formula, space group, case, expt., functional, remark, result
BiSb₃Se₃Te₃, Cm, "As substitutional on Se (AsSe) (next to 6 Sb), 1 in every 9 substituted", -, PBE+D3(BJ), -, substitution energy E_sub 1.03 eV
molysite (FeCl3), R-3, -, -, rVV10, not the ground state, net magnetic moment μ 1.25 Bohr magnetons per atom
ordered MgI₁.₂₅Br₀.₇₅, Cm, "isolated sheet, 2 layers thick", -, rSCAN, -, calculated minimum direct band gap 4.282 eV
NiAs-type palladium antimonide (11-20) surface, -, film thickness 4.1 Å, -, LDA, -, mean distance to the closest neighbouring atom 2.584 angstrom; distance between the top and bottom atomic planes of the slab 2.584 angstrom; minimum interatomic distance 2.584 angstrom
Mg₆P₃BrCl₂, R32, -, -, PBE, -, V/N 24.5 Å^3/atom
niobium diarsenide, I4/mmm, -, "NbAs2 (C2/m): volume = 18.01 Å³/atom (295 K, diffraction)", PET-OMat-S (machine-learned potential), -, V/N 17.1 Å^3/atom
tantalum, Im-3m, "substitutional Zr atom (ZrTa), 1 in every 32 substituted", -, r2SCAN+rVV10, doubtful: it includes the strain energy of another functional's geometry, substitution energy E_sub 0.58 eV
M'-YTaO4, P2/c, "(010) surface, 10.8 Å film", -, HSE06@PBE, -, ionization potential 8.84 eV
magnesium antimonide MgSb₂, P2₁/m, "(010) facet, film thickness 10.1 Å", -, PBEsol, -, mean distance to the closest neighbouring atom 2.857 angstrom; distance between the top and bottom atomic planes of the slab 8.379 angstrom; minimum interatomic distance 2.772 angstrom
Bi2Sb2SeS3Te2, -, "neutral S vacancy (site 1 of 3) in a sheet, 20-atom cell", -, HSE06@PBE, -, calculated widest band gap in the vicinity of the Fermi level 0.827 eV; calculated ε(lowest unoccupied) − ε(highest occupied) 0.827 eV
HfPt₂SSe₅, Cm, "isolated sheet, 2 layers thick", -, HSE06@PBE, "doubtful: the cells may differ in a second way, such as a distortion that only some of them made, so their differences needn't come from the stated change", calculated electronic band gap 1.06 eV
rhombohedral cadmium metastannate, -, "neutral vacant Sn site (VSn), relative to the pure elements, supercell of 30 atoms", -, PBE, -, formation enthalpy 10.28 eV
PbSb₂Te₄, R-3m, "isolated sheet, 1-layer-thick film", -, LDA, -, cleavage energy E_cl 0.31 J m⁻²
ordered PtGe₀.₅Si₀.₅ (100) surface, Pmn2₁, film thickness 3.6 Å, -, PBEsol, -, density of electronic states g(E) within roughly 0.2 eV on either side of the Fermi level 0.502 states/eV per atom
CrMoCN, P3m1, -, -, PET-OMat-S (machine-learned potential), -, ΔH_f -0.24 eV per atom
niobium diselenide, -, "P substitutional on Se (PSe) in a sheet, with 12.5% phosphorus and +0.5% equibiaxial strain in the sheet plane", -, PBEsol, -, vacuum work function 5.08 eV
Cu3Au-type PtNi₃ (111) surface, -, film thickness 10.6 Å, -, PET-OMat-S (machine-learned potential), -, surface energy 1.83 J m⁻²
Pt2Si, P31m, "neutral Pt-on-Si antisite (site 2 of 2), 27-atom cell, Si-rich", -, optB88-vdW, doubtful: it includes the strain energy of another functional's geometry, formation enthalpy 4.42 eV
ordered Sc₀.₅Al₀.₂₅In₀.₂₅N, Pmmm, -, -, r2SCAN, -, V/N 11.0 Å^3/atom
β-silicon nitride (0001) surface, -, film thickness 7.3 Å, Si3N4 (amorphous): electron affinity = 2 eV, PBEsol, -, E_vac − E_CBM 3.89 eV
silicon carbide, P3m1, "N substitutional on C (NC) (site 1 of 5), 1 in every 20 substituted", "undoped SiC (21R): band gap = 2.85 eV (4 K, indirect, exciton energy gap (exciton binding energy not added))", HSE06, -, calculated widest band gap in the vicinity of the Fermi level 2.182 eV; calculated ε(lowest unoccupied) − ε(highest occupied) 0.000 eV
2H-TaS2, P63/mmc, "sheet, 1 layer", -, PBE, -, density of electronic states g(E) within roughly 0.2 eV on either side of the Fermi level 0.732 states/eV per atom
beryllium zinc oxide BeZnO₂, P3m1, "(11-20) facet, film thickness 7.4 Å", -, rSCAN, -, calculated electronic band gap 2.93 eV
chalcopyrite AgInS2, I-42d, "(110) surface, 6.3 Å film", -, PBE, -, mean distance to the closest neighbouring atom 2.453 angstrom; distance between the top and bottom atomic planes of the slab 4.818 angstrom; minimum interatomic distance 2.396 angstrom
TaWMo2P4, Amm2, -, -, PBEsol, -, unit-cell edge length a 3.224 angstrom; unit-cell edge length b 6.432 angstrom; cell parameter along the c axis 11.19 angstrom
Ge₆Si, C2/m, "Al substitutional on Ge (AlGe) (site 3 of 6), 1 in every 36 substituted", -, PET-MAD-S 1.6 (machine-learned potential), -, substitution energy E_sub -0.01 eV
WC-type molybdenum monocarbide, -, -, -, LDA, -, density of electronic states g(E) within roughly 0.4 eV on either side of the Fermi level 0.230 states/eV per atom
Nb2AsP, Imm2, -, -, PET-MAD-S 1.6 (machine-learned potential), -, lowest zone-center optical phonon frequency (negative if imaginary) 157.4 1/cm
vanadium niobium carbide VNbC₂, P-6m2, "(11-20) facet, film thickness 4.5 Å", -, PET-OMat-S (machine-learned potential), -, surface energy 2.85 J m⁻²
Al₃N₂As (100) surface, Imm2, film thickness 4.9 Å, -, r2SCAN+SOC, -, ionization potential 5.32 eV
Th₂SbN₂, I4/mmm, "In substitutional on Sb (InSb), -2% biaxial strain in the (001) plane, 1/5 doping", -, PBEsol, -, substitution energy E_sub 1.09 eV
ordered HgTe₀.₅Se₀.₅, P-4m2, -, -, RPBE, -, highest zone-center phonon frequency of the computed cell 136.4 1/cm